Simulation summary

[r2SCAN+SOC] P2SrZn2 (space group I4/mmm), Ag_Zn, 1 out of 10: energy of substitution = 1.02 eV
[DFT-r2SCAN] FeLaSi3 (space group I4mm), neutral Fe_i, pure-element reservoirs, 25-atom supercell: formation enthalpy = 0.99 eV
[DFT-r2SCAN] Co4Ge6Sr, (001) surface slab, ~8 Å thick, indexed on the ordered crystal's axes, outermost Ge replaced by Sn: density of states within about 0.2 eV of the Fermi energy = 0.450 states/eV per atom
[PET-OMat-S (machine-learned potential)] SiW2 (space group I4/mcm), neutral V_W, 24-atom simulation cell, Si-rich chemical potentials: formation enthalpy = 1.44 eV
[DFT-PBEsol] Hf3N8V3Zr2 (space group R3m), O_N (site 5 of 8), 12.5% O doping: density of states within about 0.4 eV of the Fermi energy = 0.493 states/eV per atom, degree of spin polarisation around EF = 0.59 %
[DFT-r2SCAN] LaNiCuAl2 (space group P4/nmm), (100) surface, 6.3 Å film: density of states within about 0.2 eV of the Fermi energy = 0.786 states/eV per atom
[DFT-r2SCAN] ceria (CeO2) (space group Fm-3m), (111) surface, 12.5 Å film: ionization potential = 6.56 eV; vs expt.: CeO2 (Fm-3m): ionisation energy 7.55 eV (film, (111) face, photoelectron spectroscopy)
[DFT (LDA)] Pb6Se2SnTe5 (space group I4mm), As_Te (site 1 of 5), 10% As doping: calculated widest DOS gap near the Fermi level EF = 0.323 eV, calculated energy of the lowest unoccupied state relative to the highest occupied state = 0.000 eV